Simulation summary

orthorhombic Co₃PdB₂ (space group Fmm2) was studied in PBEsol, where its maximum first-shell bond length around cobalt equals 2.771 Å.

Within LDA, Na2Ca3Te4 (space group P-43m) is found to have a minimum optical phonon frequency ω_min at the Γ point (imaginary modes negative) of 36.38 cm-1.

trigonal MnSnNP (space group P3m1) was studied in MACE-MPA-0 (machine-learned potential), where its minimum optical phonon frequency ω_min at the Γ point (imaginary modes negative) equals 83.01 cm-1.

monoclinic Tl₂SrPbI₆ (space group C2/m) (-1.5% biaxial strain in the (001) plane) was studied in r2SCAN, where its CBM effective mass equals 0.36 m₀.

Within WC, trigonal SnZnSeTe (space group P3m1) is found to have an atomic volume of 32.9 Å^3/atom.

Within PBE, rhombohedral ordered In₁.₅Al₀.₅O₃ (space group R3) is found to have a computed VBM–CBM gap of 1.81 eV.

As measured, unstrained ZnS (F-43m) has a volume of 19.84 Å³/atom (diffraction). Within PBEsol, zinc blende ZnS (space group F4̄3m) (+0.75% uniaxial strain along [111]) is found to have an atomic volume of 19.3 Å^3/atom.

Within PBEsol, an atomically thin sheet of SnCl₅ is found to have an E_f of -0.42 eV/atom.

cubic Li₃InF₆ (space group Fm3̄m) was studied in HSE06@PBE, where its computed smallest direct gap equals 7.044 eV.

cubic Zn₂AgAl (space group F4̄3m) was studied in PBE, where its volumetric mass density equals 6.743 g/cm3, its mean distance to the closest neighbouring atom equals 2.769 Å, its unit cell dimension a equals 6.396 Å and its mean bond length between the Zn site and its 8 nearest neighbours equals 2.769 Å.

Within PBE+D3(BJ), In2SeS (space group P-6m2) is found to have an orientationally averaged effective hole mass (harmonic average) of 0.181 m₀, an arithmetic mean of the Voigt and Reuss shear moduli of 15.49 GPa, a Young's modulus (Voigt–Reuss–Hill average) of 39.57 GPa, a second-order elastic constant C11 of 69.20 GPa and a second-order elastic constant C12 of 23.35 GPa.

Within PBEsol, monoclinic VW₂CN₂ (space group Cm) (+3% biaxial strain in the (010) plane) is found to have a maximum first-shell bond length around carbon of 2.201 Å and a lattice strain perpendicular to the (010) planes of -1.405 %.

Within rev-vdW-DF2, an atomically thin sheet of SnGeSeTe (-0.8% uniaxial strain along a shortest lattice vector) is found to have a total energy per atom referenced to zero strain of 0.084 meV/atom and a uniaxial stress as force per unit width (positive for tension) of -0.291 N/m.

cubic IrCoCuAl (space group F4̄3m) was studied in MACE-MPA-0 (machine-learned potential) (remark: without LO-TO splitting), where its highest Γ-point phonon frequency equals 292 cm-1.

orthorhombic MgCd₂ZnO₄ (space group Amm2) (-3.6% biaxial strain in the (001) plane) was studied in HSE06+D3(BJ), where its computed smallest direct gap equals 1.857 eV.

Within PBEsol, rhombohedral In₂GaAlO₆ (space group R3) (+1.5% biaxial strain in the (11-20) plane) is found to have a unit cell dimension a of 5.279 Å, a c of 13.96 Å, a volumetric mass density of 6.331 g/cm3, a mean distance to the closest neighbouring atom of 1.982 Å, a minimum first-shell distance around Al of 1.922 Å and a maximum first-shell bond length around aluminum of 1.989 Å.

rhombohedral HfCu (space group R3̄m) was studied in PW91 (remark: doubtful: it includes the strain energy of another functional's geometry), where its energy difference ΔE with respect to the Cm phase equals 267.7 meV/atom.

Within PBE+D3(BJ), orthorhombic CdHgPCl (space group Pmm2) (remark: doubtful) is found to have an orientationally averaged effective hole mass (harmonic average) of 0.477 m₀.

tetragonal Ga₂PC₂ (space group I4/mmm) was studied in MACE-MPA-0 (machine-learned potential) (remark: doubtful: it relaxed to a cell whose proportions differ from the given one's by over 8%), where its minimum optical phonon frequency ω_min at the Γ point (imaginary modes negative) equals -206.2 cm-1.

As measured, InGaP2 (alloy, F-43m) has an electron mass of 0.092 m_e (film, optically detected cyclotron resonance). CuAu-ordered InGaP2 (space group P-4m2) was studied in PBEsol, where its CBM effective mass equals 0.08 m₀.

Within rSCAN, Au2HgSn (space group P-6m2) (at 0.5 GPa) is found to have an average DOS within approximately ±0.4 eV of the Fermi level of 0.333 states/eV per atom.

Within PBE, HfMoCN (space group P3m1) (+4.5% shear strain between [11-20] and [0001]) is found to have a computed VBM–CBM gap of 0.00 eV.

When unstrained Se (trigonal, P3121) is measured, the hole mass is 1.4 m_e (density-of-states). Within LDA, Se (space group P3121) (+3% biaxial strain in the (0001) plane) is found to have an orientationally averaged effective hole mass (harmonic average) of 0.276 m₀.

anti-Ruddlesden-Popper Ca₄Sb₂O (space group I4/mmm) (+1.6% biaxial strain in the (001) plane, other dimensions held) was studied in PBEsol (remark: without LO-TO splitting), where its highest Γ-point phonon frequency equals 310 cm-1.

Experiment gives Sn (Fd-3m) a volume of 34.19 Å³/atom (diffraction). Within AM05, alpha-elemental tin is found to have an atomic volume of 35.6 Å^3/atom.

Within PBE, orthorhombic Pt₃Cu₃SnSb (space group Pmm2) is found to have an E_f of -0.16 eV/atom.

Within PBE, hexagonal CoCuSn₂ (space group P6̄m2) (-2% uniaxial strain along [11-20]) is found to have a unit cell dimension a of 4.076 Å, a c of 10.22 Å, a volumetric mass density of 8.255 g/cm3, a mean distance to the closest neighbouring atom of 2.574 Å, a minimum first-shell distance around Co of 2.472 Å and a maximum first-shell bond length around cobalt of 2.652 Å.

monoclinic YIn₂N₃ (space group C2/c) (-4.5% biaxial strain in the (001) plane) was studied in PBEsol (remark: doubtful), where its orientationally averaged effective hole mass (harmonic average) equals 0.675 m₀.

Ti6GaBSb (space group P-6) (at 12 GPa) was studied in r2SCAN, where its atomic volume equals 14.8 Å^3/atom.

antifluorite potassium monoxide was studied in PBE, where its bulk modulus B equals 34 GPa.

As measured, unstrained MnSi (P213) has a volume of 11.82 Å³/atom (diffraction). B20 manganese silicide (+1% biaxial strain in the (111) plane) was studied in PET-OMat-S (machine-learned potential), where its atomic volume equals 11.7 Å^3/atom.

GaAlAs2 (space group Pmn21) was studied in GW (G0W0 from PBE), where its computed smallest direct gap equals 1.823 eV.